Calculated properties

Crystal, Symmetry, System, Method, Remark, Result, experiment
trigonal ordered Ga0.5Al0.5N, P3m1, +3.6% equibiaxial strain in (0001), HSE06@PBE, -, "computed direct gap E_g,dir 3.184 eV", -
tetragonal GeYSbS4, I-4m2, external pressure of 2 GPa, DFT (LDA), -, cell volume per atom 21 Å^3/atom, -
zinc telluride, -, -1% equibiaxial strain in (001), GW (G0W0@PBE), -, "computed direct gap E_g,dir 1.976 eV", unstrained ZnTe (F-43m): band gap = 2.39 eV (2 K)
orthorhombic Cd2SnF6, Cmmm, -, r²SCAN+rVV10, doubtful: it includes the strain energy of another functional's geometry, ΔE_f -2.5 eV per atom, -
LiCo3O6, C2/m, -2% biaxial strain in the (001) plane, DFT-PBEsol, -, lattice parameter a 4.721 Å; lattice parameter b 8.148 Å; unit cell dimension c 5.153 Å; crystal density 4.923 g/cc; average distance from each atom to its closest neighbor 1.874 Å; shortest Li nearest-neighbour distance 2.118 Å, -
Ga2AlIn3Se6, -, 2D form, HSE06@PBE, -, "computed direct gap E_g,dir 2.575 eV", -
triclinic V3HgLi2O8, P-1, -, PBE+U, -, largest local magnetic moment (spin contribution) 1.930 μB, -
rock-salt chromium monotelluride, -, -, PET-OMat-S (machine-learned potential), -, cell volume per atom 24 Å^3/atom, CrTe (P63/mmc): volume = 21.31 Å³/atom (diffraction)
tetragonal CuKH3, I4/mcm, +3% equibiaxial strain in (001), PET-OMAD-S (machine-learned potential), without LO-TO splitting, top zone-centre optical mode 1617 cm⁻¹, -
cubic ScMg4Ca, F-43m, -, PBE+U, -, cell volume per atom 26 Å^3/atom, -
orthorhombic HfTi2CN2, Imm2, -, LAK, -, computed bandgap energy 0.0 eV, -
monoclinic CuSbI4, P2/m, -, PBEsol+D3, -, computed bandgap energy 0.5 eV, -